According to PBE+D3, CuGaI4 in P2/m has a volume of 31.6 Å^3/atom. In the lab, CuGaI4 (I-4) shows a volume of 35.91 Å³/atom (diffraction). According to MACE-MPA-0 (machine-learned potential), ZnFeO2 in P4/mmm has a volume of 10.6 Å^3/atom. According to MACE-MPA-0 (machine-learned potential), ScPb₂SbO₆ in P4/mmm, No. 123 (at p = 4 GPa) has a volume of 13.5 Å^3/atom. According to PET-OMAD-S+D3(BJ) (machine-learned potential), brookite titanium dioxide in Pbca, No. 61 has a volume of 10.5 Å^3/atom. When TiO2 (Pbca) is measured, the volume is 10.72 Å³/atom (diffraction). At the DFT (r2SCAN) level, ordered GaP₀.₂Sb₀.₈ in P4/mmm, No. 123 (at p = 6 GPa) shows a volume of 19.9 Å^3/atom. At the rev-vdW-DF2 level, ordered W₀.₂₅Mo₀.₇₅S₀.₅Te₁.₅ in Imm2, No. 44 (uniaxial strain ε = -2.25% along [100]) shows a volume of 23.3 Å^3/atom. At the DFT-PBEsol level, ordered Cd₀.₅Hg₀.₅S₀.₅Se₀.₅ in P3m1, No. 156 shows a volume of 27.3 Å^3/atom. At the r2SCAN+D3(BJ) level, CuPt-ordered In₀.₅Ga₀.₅As (biaxial ε_∥ = +1.5%, (0001) plane) shows a volume of 25.8 Å^3/atom. According to Tersoff (force field), ordered Ge₀.₁₈₇₅Si₀.₈₁₂₅ in Cm, No. 8 has a volume of 20.5 Å^3/atom. At the MACE-MPA-0 (machine-learned potential) level, ordered Hf₀.₇₅Ti₀.₂₅C in Cmmm, No. 65 shows a volume of 12.1 Å^3/atom. According to rev-vdW-DF2, Te (tellurium) in Pm-3m, No. 221 (relaxed from R-3m) has a volume of 32.4 Å^3/atom. Experiment gives Te (P3221) a volume of 33.77 Å³/atom (diffraction). According to DFT-PBEsol, Hf₂Ti₃NbN₆ in C2/m, No. 12 (biaxial ε_∥ = +2%, (001) plane) has a volume of 10.6 Å^3/atom. According to vdW-DF-cx, PbRuS4 in Cmmm has a volume of 22.4 Å^3/atom. According to RPBE, B13C2 in R-3m has a volume of 7.6 Å^3/atom. At the DFT (r2SCAN) level, SnSb₂Se₂Te₂ in R-3m, No. 166 (biaxial ε_∥ = -1.6%, (0001) plane) shows a volume of 28.3 Å^3/atom. According to DFT-PBE, MoWO4 in Cmmm has a volume of 11.2 Å^3/atom. At the DFT-PBEsol level, ordered PbZr₀.₅Ti₀.₅O₃ in P4mm, No. 99 shows a volume of 13.4 Å^3/atom. According to DFT (LDA), NiSi in Pmmn has a volume of 11.0 Å^3/atom. As measured, NiSi (Pnma) has a volume of 12.15 Å³/atom (diffraction). According to DFT-PBE, Ga3AlO6 in R3 has a volume of 9.7 Å^3/atom. At the DFT-PBE level, LaFe2SbO6 in R32 (remark: not the ground state) shows a volume of 11.6 Å^3/atom. At the SevenNet-l3i5+D3(BJ) (machine-learned potential) level, orthorhombic tridymite (SiO2) in C2221 (+1.6% uniaxial strain along [100]) shows a volume of 15.0 Å^3/atom. In the lab, unstrained SiO2 (C2221) shows a volume of 15.08 Å³/atom (diffraction). At the PET-OMAD-S (machine-learned potential) level, ordered KTa₀.₅Nb₀.₅O₃ in P4/mmm, No. 123 (at p = 4 GPa) shows a volume of 12.4 Å^3/atom. At the DFT-PBE level, Li₃Ga in Fm-3m, No. 225 (uniaxial strain ε = +0.5% along [111]) shows a volume of 16.3 Å^3/atom. According to DFT (r2SCAN), In₂Al₅PAs₆ in Cm, No. 8 has a volume of 23.9 Å^3/atom. According to PET-OMat-S (machine-learned potential), ordered Ga₀.₅Al₁.₅S₃ in R3, No. 146 (biaxial ε_∥ = +1.6%, (0001) plane) has a volume of 18.2 Å^3/atom. According to PET-OMAD-S (machine-learned potential), C54 titanium disilicide (biaxial ε_∥ = +2.25%, (001) plane) has a volume of 14.3 Å^3/atom. In experiments on unstrained TiSi2 (Fddd), the volume is 14.14 Å³/atom (diffraction). At the DFT-PBEsol level, ordered Ta₀.₂₅Nb₀.₇₅C in Pmm2, No. 25 shows a volume of 11.3 Å^3/atom. According to vdW-DF, α-tin monoxide in P4/nmm, No. 129 (initial space group Cmce) has a volume of 21.2 Å^3/atom. In experiments on it, the volume is 17.46 Å³/atom (diffraction). At the DFT-PBEsol level, ordered Mg₀.₂Zn₀.₈O in P3m1, No. 156 shows a volume of 11.9 Å^3/atom. At the DFT-PBE level, TaSi₅C₅Sn in P3, No. 143 (uniaxial strain ε = +1.5% along [11-20]) shows a volume of 12.5 Å^3/atom. According to MACE-MPA-0 (machine-learned potential), Mn₂AlP₃ in P-6m2, No. 187 (at p = 9 GPa) (remark: doubtful: it relaxed to a cell whose proportions differ from the given one's by over 8%) has a volume of 12.6 Å^3/atom. According to DFT (r2SCAN), TiTaNb₂Co₈ in R3m, No. 160 has a volume of 12.2 Å^3/atom.